DFT results

Crystal	Symmetry	Case	experimental value	Functional	Remark	Result
Mg2CdZnO4	P-4m2	neutral Cd-on-Zn antisite, 32-atom cell	-	TM	-	calculated widest gap near the Fermi level 1.272 eV; calculated gap between filled and empty levels 1.272 eV
CsRb3Cd2Sn2	Pm, No. 6	V_Sn (q = 0) defect (8-fold site), 32-atom simulation cell	-	B1WC	doubtful	calculated widest gap near the Fermi level 0.376 eV; calculated gap between filled and empty levels 0.376 eV; net spin moment of the cell 0.000 μB
Th2S3-type titanium sesquioxide	-	-	Ti2O3 (R-3c): band gap 0.1 eV	vdW-DF2	-	calculated widest gap near the Fermi level 1.212 eV; calculated gap between filled and empty levels 0.283 eV
rhombohedral aluminium carbide	-	Cr_Al defect (4-fold site), 1 in every 36 substituted	undoped Al4C3 (R-3m): band gap 2.0 eV (approximate value)	DFT-HSE06	-	calculated widest gap near the Fermi level 1.021 eV; calculated gap between filled and empty levels 1.021 eV; net spin moment of the cell 3 μB; largest spin moment on one atom 2.420 μB
molybdenum(VI) oxide-II	-	-	MoO3 (Pnma): optical gap 3.05 eV	GW (G₀W₀@r2SCAN)	-	calculated widest gap near the Fermi level 3.512 eV; calculated gap between filled and empty levels 3.512 eV
In6P2As3Sb	C2	neutral Sb-on-P antisite (site 1 of 2), 36-atom cell	-	DFT-HSE06	-	calculated widest gap near the Fermi level 0.556 eV; calculated gap between filled and empty levels 0.556 eV
lithia	Pnma, No. 62	-	Li2O (Fm-3m): optical gap 6.6 eV (optical absorption)	DFT-HSE06	-	calculated widest gap near the Fermi level 7.507 eV; calculated gap between filled and empty levels 7.507 eV
Mg3Se2Te	Cc, No. 9	Sb_Se defect (site 1 of 2), 1 in every 16 substituted	-	LDA+SOC	-	calculated widest gap near the Fermi level 1.192 eV; calculated gap between filled and empty levels 0.108 eV